Calculated properties

Within r2SCAN with HSE06 band edges, tungsten at an interstitial site (Wᵢ) in cubic Sc₂O₃ (remark: further charges may be stable) is found to have a (3+/2+) thermodynamic transition level above the valence band edge of 2.92 eV, a (3+/2+) thermodynamic transition level below the conduction band edge of 2.78 eV, a (2+/+) thermodynamic transition level above the valence band edge of 3.09 eV, a (2+/+) thermodynamic transition level below the conduction band edge of 2.61 eV, a (+/0) thermodynamic transition level above the valence band edge of 4.21 eV and a (+/0) thermodynamic transition level below the conduction band edge of 1.49 eV. Within r2SCAN+SOC, tetragonal Ca₂Mn₂Si₂C (space group I4/mmm) is found to have a Mn orbital moment for magnetization along the c axis of 0.004 Bohr magnetons, a Si orbital moment for magnetization along the c axis of -0.002 Bohr magnetons, a C orbital moment for magnetization along the c axis of -0.004 Bohr magnetons, a local orbital moment on Mn for spin quantisation along the a axis of 0.006 Bohr magnetons and a local orbital moment on Si for spin quantisation along the a axis of -0.002 Bohr magnetons. Within DFT-HSE06, VOIBr2 (space group P-1) is found to have a computed energy gap of 1.21 eV. Within r2SCAN+rVV10, C8H6Cl2HgN4 (space group P2/c) is found to have a V_zz(Hg) of -3.58 ×10²¹ V/m², an EFG asymmetry parameter η at the Hg site of 0.10, an absolute value of eQV_zz/h at the mercury nucleus of 33.5 MHz and a maximum mercury nuclear quadrupole resonance (NQR) frequency of 16.8 MHz. Within DFT-r2SCAN, triclinic Nd₂Cu(SO₄)₂(TeO₃)₂ (space group P1̄) (at 600 K) is found to have a lattice thermal conductivity κ_L in the a direction of 1.7 W/m·K, a κ_L,b of 1.1 W/m·K and a c-axis lattice thermal conductivity of 1.2 W/m·K. Within DFT-r2SCAN, the 197Au Mössbauer spectrum of tetragonal Sr₂Pt₄AuAs₃ (space group P4̄m2) is found to have a Mössbauer quadrupole splitting of gold of 0.74 mm/s, a V_zz(Au) of 6.99 ×10²¹ V/m² and an EFG asymmetry parameter η at the Au site of 0.00. Within HSE06+SOC, tetragonal Ca₂Sc₂Si₂O (space group I4/mmm) is found to have a σ/τ (undoped, 300 K) of 14 ×10¹⁸ per Ω m s, a σ/τ (undoped, 600 K) of 19 ×10¹⁸ per Ω m s and a σ/τ (undoped, 900 K) of 25 ×10¹⁸ per Ω m s. Within DFT-r2SCAN, rhombohedral Mg₂Ir₃Sn (space group R3̄m) is found to have a V_zz(Ir) of -29.4 ×10²¹ V/m² and an EFG asymmetry parameter η at the Ir site of 0.06. Within DFT-r2SCAN, tetragonal Sc₂MgIr₄Al (space group P4/mmm) is found to have a V_zz(Ir) of -2.94 ×10²¹ V/m² and an EFG asymmetry parameter η at the Ir site of 0.76. Molybdenum on the indium site (Mo_In) in amorphous O-In-Ga-Zn (14.3 at.% In, 14.3 at.% Ga and 14.3 at.% Zn, balance O) (mean over sites) was studied in DFT-r2SCAN (remark: the same calculation in HSE06 failed its lab check; a learned potential made the glass), where its (3+/2+) thermodynamic transition level above the valence band edge equals 1.20 eV and its (2+/+) thermodynamic transition level above the valence band edge equals 1.79 eV. Within DFT-r2SCAN, monoclinic VWAs₄ (space group Cm) is found to have a spin-wave stiffness of 500 meV Å² and an exchange stiffness of 1.5 pJ/m. Within DFT-HSE06, antisite zinc on the germanium sublattice (Zn_Ge) in stannite Cu₂ZnGeSe₄ (remark: further charges may be stable) is found to have a zero-phonon line (ZPL) for electron capture at q = -1 of 0.50 eV, a Franck-Condon shift d_FC for capture of an electron by a center of charge -1 of 0.09 eV, an emission maximum assuming radiative electron capture by a center of charge -1 of 0.41 eV and a full width at half maximum of the emission band at room temperature for electron capture at charge -1 of 0.16 eV. the γ-LiAlO2-structured LiAlO₂(100)/Cr(110) interface was studied in r2SCAN+rVV10 (remark: this method failed a lab check: a work of adhesion's change between two substrates), where its ideal work of separation (W_sep) equals 1.21 J/m², its work of adhesion W_ad (at most 2γ_metal) equals 1.21 J/m² and its θ_c equals 128 degrees. GeV4Se4S4 (space group F-43m) was studied in r2SCAN+SOC, where its magnetocrystalline anisotropy constant equals 0.043 MJ/m³ and its magnetocrystalline anisotropy energy equals 0.018 meV per magnetic atom. triclinic Pd₂Pt₂Cu₅ (space group P1̄) was studied in DFT-r2SCAN, where its V_zz(Pt) equals -5.43 ×10²¹ V/m² and its EFG asymmetry parameter η at the Pt site equals 0.12. Within DFT-r2SCAN, the neutral silicon vacancy (V_Si) in tetragonal LaFe₉Si₄ (space group I4/mcm) (Si-rich) (remark: ends as Fe on Si's site, 3.9 Å from a vacancy of Fe) is found to have an E_form of 2.40 eV. Tin on the antimony site (Sn_Sb) in monoclinic Sb₂Se₃ (space group C2/m) (site 4i at 0.11 0 0.45) was studied in DFT-HSE06, where its (+/-) thermodynamic transition level above the valence band edge equals 0.18 eV and its (+/-) thermodynamic transition level below the conduction band edge equals 0.65 eV. Within r2SCAN+SOC, rhombohedral MnRh₃Zn₃ (space group R3̄m) is found to have a Mn orbital moment for magnetization along the c axis of 0.030 Bohr magnetons and a local orbital moment on Mn for spin quantisation along the a axis of 0.017 Bohr magnetons. Within DFT-r2SCAN, tetragonal SrIr₂Sn₂ (space group I4/mmm) is found to have a V_zz(Ir) of -0.95 ×10²¹ V/m² and an EFG asymmetry parameter η at the Ir site of 0.00. Within DFT-r2SCAN, monoclinic RbLi₂Ga₂(BO₃)₃ (space group P2/c) (at 300 K) is found to have a percentage of the inverse lifetime of heat-carrying phonons due to four-phonon collisions of 10 and a coherences' conductivity κ_C as a percentage of total lattice thermal conductivity of 17. tetragonal CrN (space group I4/m) was studied in r2SCAN+SOC, where its magnetocrystalline anisotropy constant equals 0.16 MJ/m³ and its magnetocrystalline anisotropy energy equals 0.024 meV per magnetic atom. Within r2SCAN with HSE06 band edges, V on Sb's site in Sr2SmSbO6 (space group P21/c) (in the growth that favours it most) (remark: further charges may be stable) is found to have a formation energy (E_F = E_g/2) of 1.53 eV. MnSnSb (space group Fmmm) was studied in r2SCAN+SOC, where its Mn orbital moment for magnetization along the c axis equals 0.042 Bohr magnetons and its Mn orbital magnetic moment (spin quantization axis along b) equals 0.029 Bohr magnetons. trigonal GdYCBr₂ (space group P3m1) was studied in r2SCAN+SOC, where its magnetocrystalline anisotropy constant equals -0.47 MJ/m³ and its magnetocrystalline anisotropy energy equals -0.35 meV per magnetic atom. Within r2SCAN+SOC, Mn2ZnC (space group P63/mmc) is found to have a Mn orbital moment for magnetization along the c axis of 0.013 Bohr magnetons and a local orbital moment on Mn for spin quantisation along the a axis of 0.012 Bohr magnetons. Tb on AlGaAs2(001) was studied in DFT-r2SCAN, where its interfacial energy σ equals -2.83 J/m². monoclinic Cs₂Ce₄Cu₄S₉ (space group C2/m) was studied in DFT-r2SCAN, where its average QTAIM atomic volume of Cs equals 35.2 Å^3, its average QTAIM atomic volume of Ce equals 20.2 Å^3, its average QTAIM atomic volume of Cu equals 14.9 Å^3 and its average QTAIM atomic volume of S equals 28.9 Å^3. rhombohedral Hf₂V₃Mn (space group R3̄m) was studied in DFT-r2SCAN, where its elastic constant C44 equals 28.3 GPa and its elastic constant C14 equals 2.1 GPa. Within r2SCAN+SOC, Sr2MnTiO6 (space group P4/mmm) is found to have a Mn orbital moment for magnetization along the c axis of -0.016 Bohr magnetons and a local orbital moment on Mn for spin quantisation along the a axis of -0.014 Bohr magnetons. cubic Ca₁₂AgZn₆ (space group Im3̄) was studied in DFT-r2SCAN, where its V_zz(Ca) equals 1.38 ×10²¹ V/m², its EFG asymmetry parameter η at the Ca site equals 0.77, its absolute value of eQV_zz/h at the calcium nucleus equals 1.36 MHz, its maximum calcium nuclear quadrupole resonance (NQR) frequency equals 0.274 MHz and its V_zz(Zn) equals 3.15 ×10²¹ V/m². When EuRhSi3 (I4mm) is measured, the Néel temperature is 48 K (for Eu, roughly, of the Eu moments, the upper of two close magnetic transitions, from the magnetic susceptibility, on a single crystal). tetragonal EuRhSi₃ (space group I4mm) was studied in r2SCAN+U, where its antiferromagnetic-to-paramagnetic transition temperature equals 29 K, its T_MF equals 33 K, its Curie-Weiss temperature θ_CW equals -23 K and its magnon bandwidth W equals 3.4 meV. Within r2SCAN+rVV10, a tetragonal BiOI(001)/cubic SiGe(110) junction is found to have an interface dipole Δ of -0.11 eV.